DFT results

r2SCAN+U predicts that F5 Ni1 Y1 (space group No. 15) (remark: without LO-TO splitting) has a highest phonon wavenumber at q = 0 (without LO–TO splitting) of 563 cm⁻¹. r2SCAN gives cubic calcium titanium oxide (space group No. 221) (remark: has imaginary modes; without LO-TO splitting) a highest phonon wavenumber at q = 0 (without LO–TO splitting) of 589 cm⁻¹. r2SCAN gives CaCuAs2O7 (space group P21/c) (remark: without LO-TO splitting) a highest phonon wavenumber at q = 0 (without LO–TO splitting) of 938 cm⁻¹. r2SCAN+U gives F6 Sn1 Sr1 V1 (space group No. 163) (remark: has imaginary modes; without LO-TO splitting) a highest phonon wavenumber at q = 0 (without LO–TO splitting) of 437 cm⁻¹. r2SCAN gives As1 In2 Pt8 (space group No. 123) (remark: without LO-TO splitting) a highest phonon wavenumber at q = 0 (without LO–TO splitting) of 226 cm⁻¹. r2SCAN gives RbHgF5 (space group C2/m) (remark: without LO-TO splitting) a highest phonon wavenumber at q = 0 (without LO–TO splitting) of 607 cm⁻¹. r2SCAN+rVV10 gives Ag1 Ba1 Bi1 Sr1 (space group No. 216) (remark: without LO-TO splitting) a highest phonon wavenumber at q = 0 (without LO–TO splitting) of 101 cm⁻¹. r2SCAN predicts that C1 K1 N3 O2 (space group No. 14) (remark: without LO-TO splitting) has a highest phonon wavenumber at q = 0 (without LO–TO splitting) of 2241 cm⁻¹. r2SCAN gives Cr4SnSe8 (space group F-43m) (remark: without LO-TO splitting) a highest phonon wavenumber at q = 0 (without LO–TO splitting) of 289 cm⁻¹. r2SCAN+U+rVV10 predicts that VWSe2S2 (space group P-6m2) (remark: without LO-TO splitting) has a highest phonon wavenumber at q = 0 (without LO–TO splitting) of 427 cm⁻¹. r2SCAN predicts that O6 Pt1 Sr2 Zr1 (space group No. 225) (remark: has imaginary modes; without LO-TO splitting) has a highest phonon wavenumber at q = 0 (without LO–TO splitting) of 847 cm⁻¹. r2SCAN gives O6 Pd2 Sr3 (space group No. 15) (remark: without LO-TO splitting) a highest phonon wavenumber at q = 0 (without LO–TO splitting) of 579 cm⁻¹. r2SCAN+rVV10 predicts that MgSb2F8 (space group C2/m) (remark: has imaginary modes; without LO-TO splitting) has a highest phonon wavenumber at q = 0 (without LO–TO splitting) of 570 cm⁻¹. r2SCAN gives Al1 Ga1 S4 Zn1 (space group No. 82) (remark: without LO-TO splitting) a highest phonon wavenumber at q = 0 (without LO–TO splitting) of 447 cm⁻¹. r2SCAN gives Er4YAl15 (space group R-3m) (remark: without LO-TO splitting) a highest phonon wavenumber at q = 0 (without LO–TO splitting) of 311 cm⁻¹. r2SCAN+U predicts that FeTi2O5 (space group C2/c) (remark: without LO-TO splitting) has a highest phonon wavenumber at q = 0 (without LO–TO splitting) of 768 cm⁻¹. r2SCAN gives Sm3FeAlS7 (space group P63) (remark: without LO-TO splitting) a highest phonon wavenumber at q = 0 (without LO–TO splitting) of 480 cm⁻¹. r2SCAN predicts that tetragonal praseodymium orthovanadate (space group No. 141) (remark: without LO-TO splitting) has a highest phonon wavenumber at q = 0 (without LO–TO splitting) of 894 cm⁻¹. When PrVO4 (I41/amd) is measured, the highest zone-centre phonon is 869 cm⁻¹ (Raman). r2SCAN gives ordered Hf₀.₂₅Ti₀.₇₅C (space group No. 221) (remark: without LO-TO splitting) a highest phonon wavenumber at q = 0 (without LO–TO splitting) of 673 cm⁻¹. r2SCAN predicts that ordered Cd₀.₅Zn₀.₅S (space group No. 26) (remark: without LO-TO splitting) has a highest phonon wavenumber at q = 0 (without LO–TO splitting) of 324 cm⁻¹. r2SCAN gives As1 Bi1 Ga2 O6 (space group No. 15) (remark: has imaginary modes; without LO-TO splitting) a highest phonon wavenumber at q = 0 (without LO–TO splitting) of 828 cm⁻¹. r2SCAN gives B12 Cs3 H12 I1 (space group No. 166) (remark: without LO-TO splitting) a highest phonon wavenumber at q = 0 (without LO–TO splitting) of 2581 cm⁻¹. r2SCAN+U gives LaNiF5 (space group C2/c) (remark: without LO-TO splitting) a highest phonon wavenumber at q = 0 (without LO–TO splitting) of 524 cm⁻¹. r2SCAN gives AgSb(PO4)2 (space group P-3) (remark: has imaginary modes; without LO-TO splitting) a highest phonon wavenumber at q = 0 (without LO–TO splitting) of 1264 cm⁻¹.